First-principles data

Within DFT-PBEsol, K2ZnGeSe4 in P4/nbm is found to have a cell volume per atom of 25.5 Å^3/atom. NaGdRuH₆ (sodium gadolinium ruthenium hydride) in #216 was studied in SevenNet-0 (machine-learned potential), where its G_VRH equals 28.52 GPa, its Young's modulus (Voigt–Reuss–Hill average) equals 75.06 GPa, its elastic stiffness constant C11 equals 100.2 GPa, its elastic stiffness constant C12 equals 51.90 GPa, its elastic stiffness constant C44 equals 31.86 GPa and its VRH Poisson's ratio equals 0.316. Sn₂Pb₂SSe₃ in #156 was studied in PBE0, where its computed energy gap equals 2.06 eV. ordered AlP₀.₅As₀.₅ in #123 was studied in PET-MAD-S 1.6 (machine-learned potential), where its bulk modulus equals 95 GPa. Mg2SnSiAs4 in I-42m was studied in PET-MAD-S 1.6 (machine-learned potential), where its G_VRH equals 26.83 GPa, its Young's modulus (Voigt–Reuss–Hill average) equals 69.34 GPa, its elastic stiffness constant C11 equals 74.75 GPa, its elastic stiffness constant C12 equals 46.71 GPa, its elastic stiffness constant C13 equals 42.04 GPa and its elastic stiffness constant C33 equals 89.81 GPa. Within DFT-r2SCAN, PbBPO5 in P3121 (+2.4% biaxial strain in the (10-10) plane) is found to have a median photon energy of the optical transitions of 10.26 eV, an energy relative to the unstrained structure of 7.699 meV/atom and an average in-plane stress (σxx + σyy)/2 (tensile > 0) of 4.577 GPa. Within PET-OMat-S (machine-learned potential), AsSbSTe₂ in #8 (remark: doubtful: it relaxed to a cell whose proportions differ from the given one's by over 8%) is found to have a cell volume per atom of 29.9 Å^3/atom. intermetallic CaAu₅ in #191 was studied in PET-OMat-S (machine-learned potential), where its elastic stiffness constant C44 equals 13.07 GPa, its VRH Poisson's ratio equals 0.402, its vL (polycrystal) equals 2.978 km/s, its shear sound speed (polycrystalline) equals 1.204 km/s and its Debye temperature ΘD from the average sound velocity equals 146.6 K. Within DFT-PBEsol, B19 TiAu (7.5 GPa) is found to have a cell volume per atom of 15.5 Å^3/atom. When TiAu (Pm-3m) at ambient pressure is measured, the volume is 17.23 Å³/atom (diffraction). Within HSEsol, CTe₂ in #60 ((001) in-plane biaxial strain of -1.6%) is found to have a computed energy gap of 1.38 eV. intermetallic Au₇Al₃ in #12 was studied in EAM (force field) (remark: doubtful: it relaxed to a cell whose proportions differ from the given one's by over 8%), where its cell volume per atom equals 17.0 Å^3/atom. Within DFT-r2SCAN, CdPb₂ZnO₄ (cadmium lead zinc oxide) in #44 is found to have a computed direct gap Eg,dir of 1.807 eV. Within DFT-PBEsol, In₄N₂AsSb in #25 is found to have a bulk modulus of 76 GPa. BaGa₂Al₂O₇ (barium gallium aluminum oxide) in #155 was studied in DFT-HSE06, where its cell volume per atom equals 18.2 Å^3/atom. Within DFT-PBEsol, YIr₂Ge₂ (yttrium iridium germanide) in #129 (remark: without LO-TO splitting) is found to have a top zone-centre optical mode of 303 1/cm. Pb₃Ge₃S₂Se₄ in #164 was studied in PET-OMat-S (machine-learned potential), where its G_VRH equals 28.36 GPa, its Young's modulus (Voigt–Reuss–Hill average) equals 71.67 GPa, its elastic stiffness constant C11 equals 84.77 GPa, its elastic stiffness constant C12 equals 24.09 GPa, its elastic stiffness constant C13 equals 40.15 GPa and its elastic stiffness constant C33 equals 77.36 GPa. MgBeSe₂ (magnesium beryllium selenide) in #156 was studied in DFT-PBEsol, where its static dielectric constant ε0 equals 8.2. Within DFT-r2SCAN, Sc₄TiSe₃ (scandium titanium selenide) in #65 (remark: not the ground state) is found to have an E_form of -1.07 eV atom⁻¹. Within G0W0+BSE, MgB₂GeO₆ in #148 (applied [11̄00]–[0001] shear of +1.5%) is found to have a binding energy Eb of the lowest-energy direct exciton of 0.872 eV, an excitation energy of the lowest-lying bright excitonic state of 6.941 eV and an index of refraction n at a wavelength of 589 nm accounting for electron-hole attraction of 1.796. BeCdHgS₃ (beryllium cadmium mercury sulfide) in #156 was studied in DFT (LDA), where its computed energy gap equals 0.80 eV. Within SevenNet-l3i5 (machine-learned potential), MnCo₃Te₂Se₂ in #35 is found to have a softest optical mode frequency at q = 0 (negative if unstable) of 61.80 1/cm. Within EV93, C4H10N2O4 in P212121 (-0.5% biaxial strain in the (001) plane) is found to have a harmonic mean of the directional hole effective masses of 5.215 m_e. Within DD-r2SCANH, CIN in Pmmn is found to have a computed direct gap Eg,dir of 7.182 eV. Within DFT-HSE06, CsVAs2O7 in C2 is found to have a computed energy gap of 3.29 eV. Within DFT-r2SCAN, IrCo₂PtSi₄ (iridium cobalt platinum silicide) in #47 (with the lattice vectors of IrCo₂NiSi₄) is found to have a magnetic moment per atom of 0.19 μ_B/atom. Within DFT-PBEsol, Ta2MnIn in P4/mmm (remark: without LO-TO splitting) is found to have a top zone-centre optical mode of 234 1/cm. Within LAK, CsTaSb₂O₈ in #12 (remark: doubtful) is found to have a harmonic mean of the directional hole effective masses of 2.564 m_e. CsRbBa₂P₂ (cesium rubidium barium phosphide) in #115 was studied in AM05, where its E_form equals -0.54 eV atom⁻¹. Within DFT (LDA), TiHf₂S₅Se in #8 (remark: doubtful: it includes the strain energy of another functional's geometry) is found to have an E_form of -1.62 eV atom⁻¹. Within vdW-DF3-opt1, intermetallic PdCu₄ in #84 is found to have a density of states N(E) averaged over approximately EF ± 0.4 eV of 0.320 states/eV per atom. WMoAs₂Br₂ in #156 ((0001) in-plane biaxial strain of -2%) was studied in DSH, where its computed energy gap equals 0.93 eV. Ir₄Cd₃Si (iridium cadmium silicide) in #139 was studied in DFT-HSE06, where its bulk modulus equals 201 GPa.